First-principles data

CuMoFe$_{2}$Pt$_{4}$ (P4/mmm, No. 123), +1.5% (001) biaxial strain / vdW-DF-cx / magnetic moment 0.85 μ_B/atom
LaCuAuGe2 (I-4m2) / HSE06 / DOS within ~0.2 eV of E$_{F}$ 0.197 states/eV per atom / Voigt–Reuss–Hill shear modulus 54.85 GPa / polycrystalline Young's modulus (Hill) 139.0 GPa / elastic stiffness coefficient c$_{11}$ 169.9 GPa / elastic stiffness coefficient c$_{12}$ 49.47 GPa / elastic stiffness coefficient c$_{13}$ 72.52 GPa
SiO2 (P1), -1% uniaxial strain along [100] / HSE06 / calculated direct gap E$_{g}$,dir 7.579 eV / E(ε) − E(0) 0.781 meV per atom / uniaxial normal stress (compression negative) -1.150 GPa; vs experimental value: unstrained SiO2 (P42/mnm): optical gap 8.75 eV (single crystal, 290 K, optical absorption threshold)
Ni2AgRu4 (Imm2) / PET-OMat-S (machine-learned potential) / incompressibility 202 GPa
SrTiH$_{4}$ (R-3m, No. 166) / MACE-MPA-0 (machine-learned potential) / ΔH$_{f}$ -0.38 eV atom⁻¹
Zn$_{7}$STe$_{6}$ (I-4m2, No. 119) / PET-OMat-S (machine-learned potential) / ΔH$_{f}$ -0.50 eV atom⁻¹
PbSrPBr (R3m, No. 160) / r2SCAN / volume 31.7 Å^3/atom
Pd$_{6}$NiAl (P4/mmm, No. 123) / optPBE-vdW / ΔH$_{f}$ -0.28 eV atom⁻¹